Benchmark for monoclinic Y2O3 (C2/m)

Density: calculated: DFT-PBE 5.369 g/cm³; DFT-PBEsol 5.563 g/cm³; PBE0 5.49 g/cm³; r2SCAN+rVV10 5.5 g/cm³; DFT-HSE06 5.49 g/cm³; DFT-r2SCAN 5.45 g/cm³; r2SCANh 5.48 g/cm³; r2SCAN0 5.52 g/cm³ | lab: 5.43 g/cm³ (monoclinic); 5.41 g/cm³ (monoclinic, theoretical (X-ray) density)
Bulk modulus: calculated: DFT-PBE 142.4 GPa; DFT-r2SCAN 154 GPa; MACE-MPA-0 (machine-learned potential) 143.6 GPa; r2SCAN+rVV10 157 GPa | lab: 155 GPa (powder, pressure-volume equation of state); 159 GPa (powder, pressure-volume equation of state)